Q: What does DFT (r2SCAN) give for orthorhombic Co3Ir2 [No. 71]?
A: The average DOS within approximately ±0.2 eV of the Fermi level is 1.088 states/eV per atom, the spin polarisation in the vicinity of the Fermi level is -34.84 % and the largest single-site spin moment (m_max) is 1.991 μ_B.

Q: What does DFT (PBEsol) give for tetragonal RhLaAs [No. 109] (+3% uniaxial strain parallel to [110])?
A: The average DOS within approximately ±0.2 eV of the Fermi level is 0.571 states/eV per atom, the E_strained − E_unstrained is 5.268 meV atom⁻¹ and the applied uniaxial stress (σ > 0 for tension) is 2.616 GPa.

Task: estimate the DFT (PBEsol) result for cubic In3Sc [No. 221] (constrained to the LaIn3 lattice) (remark: doubtful).
Answer: average DOS within approximately ±0.2 eV of the Fermi level 0.515 states/eV per atom

Task: estimate the DFT (PBEsol) result for TlGaSb2 [P4/mmm] (on the lattice of TlGaBi2) (remark: doubtful: the k-mesh, or the interpolation on it, may be too coarse).
Answer: average DOS within approximately ±0.2 eV of the Fermi level 0.445 states/eV per atom and ⟨v_F⟩ 6.753 10⁵ m/s

Q: What does revPBE give for cubic MnPd [No. 221] (constrained to the NiMn lattice)?
A: The average DOS within approximately ±0.2 eV of the Fermi level is 0.633 states/eV per atom, the ⟨v_F⟩ is 5.341 10⁵ m/s, the spin polarisation in the vicinity of the Fermi level is -45.63 % and the largest single-site spin moment (m_max) is 3.761 μ_B.
Measurements on unstrained MnPd (CuAuI type, P4/mmm) find an ordered moment of 4.4 μB (for Mn, 298 K, neutron diffraction).

Q: What does vdW-DF-C09 give for InAlAsSb [R3m] (remark: doubtful)?
A: The average DOS within approximately ±0.2 eV of the Fermi level is 0.033 states/eV per atom.

Task: estimate the WC result for tetragonal Au2BaSe2 [No. 139] (remark: doubtful).
Answer: average DOS within approximately ±0.2 eV of the Fermi level 0.036 states/eV per atom

Q: What does PBE+D3(BJ) give for hexagonal WTaS4 [No. 187]?
A: The average DOS within approximately ±0.2 eV of the Fermi level is 0.386 states/eV per atom.

Task: estimate the PBE+D3(BJ) result for monoclinic MoTaS4 [No. 6] (ε_biax = +2.4% in the (001) plane, all other strains zero).
Answer: average DOS within approximately ±0.2 eV of the Fermi level 0.426 states/eV per atom, E_strained − E_unstrained 15.65 meV atom⁻¹ and average of the two in-plane principal stresses (tension taken as positive) 5.888 GPa

Q: What does DFT (PBE) give for rock salt FeO (+4.5% uniaxial strain parallel to [111])?
A: The average DOS within approximately ±0.2 eV of the Fermi level is 0.639 states/eV per atom, the ⟨v_F⟩ is 2.954 10⁵ m/s, the spin polarisation in the vicinity of the Fermi level is -98.20 %, the largest single-site spin moment (m_max) is 3.443 μ_B, the E_strained − E_unstrained is 5.847 meV atom⁻¹ and the applied uniaxial stress (σ > 0 for tension) is 4.021 GPa.
Measurements on FeO (Fm-3m) find an ordered moment of 4.03 μB (for Fe, for the composition Fe₀.₉₉O, at 8 K, by neutron diffraction, on a powder).

Q: What does DFT (PBE) give for monoclinic MoTi2GeSi5 [No. 8]?
A: The average DOS within approximately ±0.2 eV of the Fermi level is 0.443 states/eV per atom.

Task: estimate the r²SCAN+rVV10 result for cubic AuSe [No. 225].
Answer: average DOS within approximately ±0.2 eV of the Fermi level 0.449 states/eV per atom

Task: estimate the DFT (PBEsol) result for L12 Co3Pd.
Answer: average DOS within approximately ±0.2 eV of the Fermi level 1.134 states/eV per atom, ⟨v_F⟩ 3.204 10⁵ m/s, spin polarisation in the vicinity of the Fermi level -73.52 %, G_VRH 108.4 GPa, polycrystalline Young's modulus (Hill) 279.3 GPa and C11 309.1 GPa

Q: What does DFT (r2SCAN) give for monoclinic GaIn3N3As [No. 6]?
A: The average DOS within approximately ±0.2 eV of the Fermi level is 0.103 states/eV per atom.

Task: estimate the DFT (LDA) result for PtWSe4 [P2/m].
Answer: average DOS within approximately ±0.2 eV of the Fermi level 0.544 states/eV per atom

Task: estimate the PW91 result for tetragonal Be2Li2CTe [No. 99] (external pressure of 15 GPa).
Answer: average DOS within approximately ±0.2 eV of the Fermi level 0.189 states/eV per atom